First-principles data

According to r2SCAN meta-GGA, antifluorite magnesium germanide (Fm-3m, no. 225) has a Hill shear modulus of 50.13 GPa, a Young's modulus (Voigt–Reuss–Hill average) of 116.2 GPa, an elastic stiffness constant C11 of 125.7 GPa, an elastic stiffness constant C12 of 22.32 GPa, an elastic stiffness constant C44 of 49.13 GPa and a polycrystalline Poisson's ratio ν (Hill average) of 0.159. Experiment gives it a shear modulus of 46.9 GPa (single crystal, isotropic average of measured single-crystal elastic constants), a C11 of 118 GPa (single crystal, 298 K, adiabatic), a C12 of 23 GPa (sound velocities) and a C44 of 46.5 GPa (sound velocities).
According to r2SCAN meta-GGA, Be2Zn3S4Te (R3m, no. 160) has a hole eff. mass (directional harmonic avg.) of 0.369 mₑ.
At the HSE06 hybrid DFT level, silicon carbide (SiC) (Cm, no. 8) (external pressure of 3 GPa) shows a computed electronic band gap of 0.00 eV. Experiment gives SiC (α, P63mc) at ambient pressure a band gap of 3.0 eV (300 K).
At the DFT (PBEsol) level, Ge7C (Cm, no. 8) (remark: without LO-TO splitting) shows a highest phonon wavenumber at q = 0 (without LO–TO splitting) of 615 1/cm.
At the DFT (PBEsol) level, Ca3Cu2Zn2P4 (P-3m1) shows a min. optical phonon freq. at Γ (imag. as negative) of 59.65 1/cm.
At the evGW0@r2SCAN level, Ba6HfO8 (Fm-3m, no. 225) shows a computed Eg^dir of 3.935 eV.
At the HISS level, ZnGa2SiAs4 (I-42m) (-1% biaxial strain in the (100) plane) shows a computed Eg^dir of 2.080 eV, a strain energy Es of 1.933 meV/atom and a direction-averaged in-plane stress σip (positive for tension) of -1.438 GPa.
At the BEEF-vdW level, zinc-blende HgSe (F-43m) (+2% biaxial strain in the (110) plane) shows a computed electronic band gap of 0.00 eV. Experiment gives unstrained HgSe (F-43m) a band gap of 0.0 eV (zero-gap material).
According to DFT (PBEsol), CuIr3 (Cmmm, no. 65) (uniaxial strain ε = -2.4% along [100]) (remark: without LO-TO splitting) has a highest phonon wavenumber at q = 0 (without LO–TO splitting) of 242 1/cm.
According to vdW-DF3-opt2, Mo3Rh2Pt (P-6m2, no. 187) has an atomic volume of 14.8 Å³/atom.
According to r2SCAN meta-GGA, Cs2CdSe2 (Ibam, no. 72) has an atomic volume of 39.1 Å³/atom.
At the SCAN level, VFeCoGa (F-43m, no. 216) ((001) in-plane biaxial strain of +0.8%) (remark: doubtful) shows a density of electronic states g(E) within roughly 0.2 eV on either side of the Fermi level of 0.522 states/eV per atom, a mean magnitude of the group velocity on the Fermi surface of 2.110 10⁵ m/s, a spin polarization near EF of 77.78 % and a maximum local spin moment of 0.969 μB.